Formula  Space group  System  observed  Method  Remark  Result
VMoC  P3m1  -  -  DFT-PBE  -  density of states within about 0.2 eV of the Fermi level 0.476 states/eV per atom; mean Fermi velocity 4.696 10⁵ m/s
B2 NiAl  Pm-3m  -  -  vdW-DF  -  density of states within about 0.2 eV of the Fermi level 0.434 states/eV per atom; mean Fermi velocity 7.088 10⁵ m/s
TaWGe  P3m1  -  -  DFT-PBEsol  -  density of states within about 0.2 eV of the Fermi level 0.576 states/eV per atom; mean Fermi velocity 4.507 10⁵ m/s; shear modulus (Hill average) 64.92 GPa; Young's modulus (Hill average) 173.8 GPa; elastic constant C11 251.7 GPa; elastic constant C12 110.9 GPa
WMoN2  P3m1  -  -  DFT-r2SCAN  -  density of states within about 0.2 eV of the Fermi level 0.627 states/eV per atom; mean Fermi velocity 3.781 10⁵ m/s; Drude plasma energy (mean over directions) 5.202 eV; Drude plasma energy (in the basal plane) 4.569 eV; Drude plasma energy (along c) 6.279 eV; resistivity times mean free path, ρλ (mean over directions) 9.074 10⁻¹⁶ Ω m²
beta′-ZnAu  -  -  -  DFT-r2SCAN  -  density of states within about 0.2 eV of the Fermi level 0.213 states/eV per atom; Drude plasma energy (mean over directions) 9.691 eV; resistivity times mean free path, ρλ (mean over directions) 8.207 10⁻¹⁶ Ω m²
Ti2RuCu  P4mm  -  -  DFT-r2SCAN  doubtful: the average over energy may be far from the value at the Fermi level itself, and can even change the other way  density of states within about 0.2 eV of the Fermi level 0.855 states/eV per atom
Ti  P6/mmm  -  -  DFT-PBEsol  doubtful: the average over energy may be far from the value at the Fermi level itself, and can even change the other way  density of states within about 0.2 eV of the Fermi level 0.968 states/eV per atom
VAs  P63/mmc  -  -  DFT (LDA)  -  density of states within about 0.2 eV of the Fermi level 0.664 states/eV per atom; mean Fermi velocity 2.183 10⁵ m/s
Ta2MoN3  P-6m2  -  -  DFT-PBE  -  density of states within about 0.2 eV of the Fermi level 0.400 states/eV per atom
alpha-Sn  Fd-3m  +3% biaxial strain in the (001) plane  -  PBE+SOC  -  density of states within about 0.2 eV of the Fermi level 0.091 states/eV per atom
Ga3N2P  P3m1  -  -  DFT-PBEsol  -  density of states within about 0.2 eV of the Fermi level 0.067 states/eV per atom; resistivity times mean free path, ρλ (mean over directions) 66.51 10⁻¹⁶ Ω m²; resistivity times mean free path, ρλ (in the basal plane) 54.60 10⁻¹⁶ Ω m²
AgHgS  Cmcm  -  -  DFT-r2SCAN  doubtful: it relaxed to a cell whose proportions differ from the given one's by over 8%  density of states within about 0.2 eV of the Fermi level 0.329 states/eV per atom
Heusler LiPd2Ge  Fm-3m  -2% strain applied along the [001] axis  -  PBE+SOC  -  density of states within about 0.2 eV of the Fermi level 0.439 states/eV per atom; mean Fermi velocity 7.155 10⁵ m/s
monteponite (CdO)  -  -  -  SCAN  -  density of states within about 0.2 eV of the Fermi level 0.014 states/eV per atom
Nb  Im-3m  -3% uniaxial strain along [110], other dimensions held  unstrained Nb (Im-3m): plasma energy = 7.91 eV (from infrared Drude fit, optical), product of resistivity and mean free path = 3.72 10⁻¹⁶ Ω m² (the material constant of Mayadas et al.)  DFT-r2SCAN  -  density of states within about 0.2 eV of the Fermi level 1.402 states/eV per atom; mean Fermi velocity 5.987 10⁵ m/s; Drude plasma energy (mean over directions) 9.572 eV; resistivity times mean free path, ρλ (mean over directions) 3.830 10⁻¹⁶ Ω m²; energy relative to the unstrained cell 11.34 meV/atom; uniaxial stress, positive in tension -6.817 GPa
InGaSb2  P4/mmm  -  -  r²SCAN+rVV10  -  density of states within about 0.2 eV of the Fermi level 0.576 states/eV per atom